When SiTe (C2, #5) (+1% uniaxial strain along [100], other dimensions held) is calculated with HISS, the calculated smallest direct gap is 1.242 eV. When SnHgZn2S4 (I-42m) (-1% biaxial strain in the (001) plane) is calculated with r2SCAN, the calculated smallest direct gap is 1.617 eV. When CaNO2Ta (P4mm, #99) is calculated with HISS+SOC, the calculated smallest direct gap is 4.131 eV, the shear modulus (Hill average) is 58.66 GPa, the Young's modulus (Hill average) is 150.2 GPa, the elastic constant C11 is 345.9 GPa, the elastic constant C12 is 78.99 GPa and the elastic constant C13 is 110.1 GPa. Measurements on CaNO2Ta (perovskite, Pnma) find a band gap of 2.4 eV. When chalcopyrite As2GeMg (+2.4% biaxial strain in the (100) plane) is calculated with PBE0-1/3, the calculated smallest direct gap is 2.463 eV. When ordered NbCoSi0.5Ge0.5 (P-4m2, #115) (+1.2% uniaxial strain along [001]) is calculated with HSE06, the calculated smallest direct gap is 1.941 eV, the hole mass (harmonic mean over directions) is 0.573 m_e, the energy relative to the unstrained cell is 1.879 meV/atom and the uniaxial stress, positive in tension is 3.513 GPa. We ran MS2 on Ag2HfS2Se (C2/m, #12) and found that its calculated smallest direct gap is 1.373 eV. We ran LAK on NaCuBi2O2Se2 (P-4m2) and found that its calculated smallest direct gap is 0.805 eV. We ran HSE06+D3 on ordered In0.5Ga0.5S0.5Se0.5 (R3m, #160) (-1.6% biaxial strain in the (0001) plane) and found that its calculated smallest direct gap is 1.935 eV, its energy relative to the unstrained cell is 4.937 meV/atom and its mean in-plane stress, positive in tension is -1.853 GPa. We ran HSE06 on Sr2ScNbO6 (C2/m) and found that its calculated smallest direct gap is 4.614 eV. We ran HLE16 on LaO3Y (Imma, #74) (+2% biaxial strain in the (100) plane) (remark: doubtful) and found that its calculated smallest direct gap is 1.689 eV. We ran rVV10 on fcc Ar (+1.6% biaxial strain in the (111) plane) and found that its calculated smallest direct gap is 8.251 eV. As measured, unstrained Ar (Fm-3m) has a band gap of 14.16 eV (limit of the j=3/2 exciton series). When BeTe2Zn (P-4m2, #115) (-0.75% biaxial strain in the (001) plane) is calculated with HSE06@PBE, the calculated smallest direct gap is 2.758 eV. We ran HSE06 on As3B5PSb (R3m, #160) and found that its calculated smallest direct gap is 2.278 eV. We ran PBEsol on CuInMg2S4 (I-42m, #121) and found that its calculated smallest direct gap is 1.135 eV. We ran LAK on Mg2P4Sr3 (C2/m, #12) (+1% biaxial strain in the (100) plane) and found that its calculated smallest direct gap is 0.381 eV. When In3IrO6 (R-3, #148) is calculated with GW (G0W0 from r²SCAN), the calculated smallest direct gap is 1.208 eV. When ordered SnTe0.25S1.75 (P3m1, #156) (-1.5% biaxial strain in the (0001) plane) is calculated with r²SCAN-L, the calculated smallest direct gap is 0.986 eV. We ran vdW-DF3-opt1 on Ga5La3O14Sn (P321, #150) (-3% biaxial strain in the (0001) plane) and found that its calculated smallest direct gap is 3.597 eV. In experiments on unstrained Ga5La3O14Sn (langasite family, P321), the band gap is 4.6 eV. We ran B3LYP on Cd4HgTe6Zn (P3m1, #156) (remark: doubtful: differences from other cells or methods may come from unequal k-meshes, smearings or other settings) and found that its calculated smallest direct gap is 1.512 eV. We ran GW (G0W0 from r²SCAN) on InGa4PAs4 (R3m) (at 6 GPa) and found that its calculated smallest direct gap is 1.362 eV. We ran r²SCANh on AsGa8N2P3Sb2 (C2, #5) and found that its calculated smallest direct gap is 1.595 eV and its median energy of the optical transitions is 4.816 eV. When C18H12Br4 (P-1, #2) (+2.4% biaxial strain in the (001) plane) is calculated with HSE06+D3, the calculated smallest direct gap is 2.264 eV. When GaAl3BP5 (R3m) (+1% biaxial strain in the (10-10) plane) is calculated with GW (G0W0 from PBEsol), the calculated smallest direct gap is 1.716 eV. When CH6F6N3As (R-3m) is calculated with HSE06+D3, the calculated smallest direct gap is 5.309 eV.